Simulation summary

crystal & space group & case & observed & theory & result \\
\hline
Fe$_{8}$O$_{11}$ & #5 & - & - & r2SCAN+U & calculated lowest direct bandgap 1.23 eV \\
NaCaSb & #216 & - & - & HSE & calculated lowest direct bandgap 2.53 eV \\
Na2ZnSi2O6 & Fdd2 & - & - & r²SCAN & calculated lowest direct bandgap 4.70 eV \\
RhNbO4 & P-1 & - & - & HSE & calculated lowest direct bandgap 1.75 eV \\
RbFePdF6 & F-43m & - & - & r2SCAN+U & calculated lowest direct bandgap 2.31 eV \\
cubic Ag$_{2}$O & #224 & - & band gap = 1.35 eV (approximate), density = 7200 kg/m³ & HSE & calculated lowest direct bandgap 1.11 eV; D$_{calc}$ 7.00 g/cc; energy relative to the most stable decomposition products -60 meV atom⁻¹ \\
Rb$_{5}$AuSn$_{4}$ & #2 & - & - & HSE & calculated lowest direct bandgap 0.96 eV \\
KMg$_{2}$InCl$_{6}$ & #31 & - & - & r²SCAN & calculated lowest direct bandgap 4.15 eV \\
Na$_{3}$ScO$_{2}$(N$_{3}$)$_{2}$ & #12 & - & - & HSE & calculated lowest direct bandgap 5.18 eV \\
Cs$_{3}$TaS$_{4}$ & #36 & - & - & HSE & calculated lowest direct bandgap 3.82 eV \\
ZnSc$_{2}$Se$_{4}$ spinel & - & - & band gap = 1.35 eV (powder, diffuse reflectance) & HSE & calculated lowest direct bandgap 0.99 eV \\
Li$_{5}$Nb$_{3}$O$_{6}$F$_{2}$ & #8 & no spin & - & r²SCAN & calculated lowest direct bandgap 2.06 eV \\
NaSbF$_{6}$ & #225 & - & - & r²SCAN & calculated lowest direct bandgap 6.26 eV \\
BeCr$_{2}$Se$_{4}$ & #227 & - & - & HSE & calculated lowest direct bandgap 1.80 eV \\
Cr3F7 & P21/m & - & - & r2SCAN+U & calculated lowest direct bandgap 1.99 eV \\
Ag$_{3}$ScCl$_{6}$ & #148 & - & - & HSE & calculated lowest direct bandgap 4.33 eV \\
KAlW$_{2}$O$_{8}$ & #164 & - & - & HSE & calculated lowest direct bandgap 6.30 eV \\
CuFeO3 & R-3 & - & - & r2SCAN+U & calculated lowest direct bandgap 0.79 eV \\
Na$_{2}$AgAs & #63 & - & - & HSEsol & calculated lowest direct bandgap 1.16 eV; D$_{calc}$ 4.21 g/cc; energy relative to the most stable decomposition products -55 meV atom⁻¹ \\
Na2TlLuO4 & P2/m & - & - & HSE & calculated lowest direct bandgap 2.63 eV \\
KNaThF$_{6}$ & #147 & - & - & HSE & calculated lowest direct bandgap 9.32 eV \\
Li$_{2}$YScSe$_{4}$ & #166 & - & - & HSE & calculated lowest direct bandgap 3.09 eV; D$_{calc}$ 4.43 g/cc; energy relative to the most stable decomposition products 11 meV atom⁻¹ \\
C2NS5Cl & P1 & - & - & HSE & calculated lowest direct bandgap 1.78 eV \\
RbCuGeS$_{3}$ & #17 & - & - & HSE & calculated lowest direct bandgap 2.23 eV \\